First-principles data

Calculations on monoclinic CuWO4 in P2_1/c, no. 14 with PBEsol (remark: not the ground state) yield a D(E) averaged from about 0.4 eV below to about 0.4 eV above E_F of 0.279 states/eV per atom, a spin polarization P close to the Fermi level of -27.04 % and a maximum spin magnetic moment on a single atom of 0.543 μ_B. When CuWO4 (triclinic cuproscheelite, P-1) is measured, the ordered moment is 0.67 μB (for Cu). With r2SCAN, we obtain for orthorhombic Ca6Zn5Ga in Cmmm, no. 65 a D(E) averaged from about 0.4 eV below to about 0.4 eV above E_F of 0.569 states/eV per atom. With r2SCAN, we obtain for a neutral As interstitial in La4AsTe7 in P-4m2 (24-atom cell) (remark: doubtful: the cell's symmetry or starting geometry may have kept it from a lower structure) a D(E) averaged from about 0.4 eV below to about 0.4 eV above E_F of 0.318 states/eV per atom. With HSEsol, we obtain for a neutral zinc-site vacancy in tetragonal YZr2Zn in P4mm, no. 99 (supercell size: 32 atoms) a D(E) averaged from about 0.4 eV below to about 0.4 eV above E_F of 0.826 states/eV per atom. With PBEsol, we obtain for substitutional zirconium on the hafnium site (next to 6 Fe, 6 Hf and 2 Rh) in monoclinic Hf6Fe5Rh in C2/m, no. 12 (1 of 12 replaced) a D(E) averaged from about 0.4 eV below to about 0.4 eV above E_F of 0.660 states/eV per atom, a spin polarization P close to the Fermi level of 22.55 %, a net magnetic moment of the simulation cell (spin only) of 1.886 μ_B and a maximum spin magnetic moment on a single atom of 0.350 μ_B. With HISS, we obtain for substitutional copper on the gold site in tetragonal Pd2AuZn in P4/mmm, no. 123 (1 of 8 replaced) a D(E) averaged from about 0.4 eV below to about 0.4 eV above E_F of 0.183 states/eV per atom. With vdW-DF2, we obtain for a neutral Pt vacancy in Pt3Ag5 in R-3m (32-atom cell) a D(E) averaged from about 0.4 eV below to about 0.4 eV above E_F of 0.432 states/eV per atom. Calculations on a neutral Sc vacancy (18-fold site) in Sc2Ni12P7 in P-6 (42-atom cell) with HISS yield a D(E) averaged from about 0.4 eV below to about 0.4 eV above E_F of 0.360 states/eV per atom.